Computed values

1. tetragonal Cu2MgSnTe4 (#82): r2SCAN+rVV10 cell volume per atom 29.5 Å³/atom
2. monoclinic ordered In0.75Al0.25N (#8): r2SCAN+rVV10 cell volume per atom 14.1 Å³/atom
3. monoclinic Tl2Mn3S6 (#12): r²SCAN cell volume per atom 21.8 Å³/atom
4. orthorhombic InSnSb (#44): r2SCAN+rVV10 cell volume per atom 27.2 Å³/atom
5. tetragonal ZrTi3Sn4O12 (#107): HSE06 cell volume per atom 13.8 Å³/atom
6. rhombohedral Fe3Co2 (#166): r²SCAN cell volume per atom 11.4 Å³/atom
7. orthorhombic ScHf2Sb (#63): r²SCAN cell volume per atom 23.0 Å³/atom
8. CsCuZrS3 (Cmcm): r2SCAN+rVV10 cell volume per atom 23.6 Å³/atom
9. imiterite Ag2HgS2: r²SCAN cell volume per atom 20.7 Å³/atom; vs expt.: volume 20.34 Å³/atom (diffraction)
10. Mg2VN3 (Cmc21): HSE06 cell volume per atom 11.9 Å³/atom
11. tetragonal Ag2ZnSiTe4 (#82): HSE06+D3 cell volume per atom 28.4 Å³/atom
12. tetragonal RbAu4Sb4 (#137): r2SCAN+rVV10 cell volume per atom 25.8 Å³/atom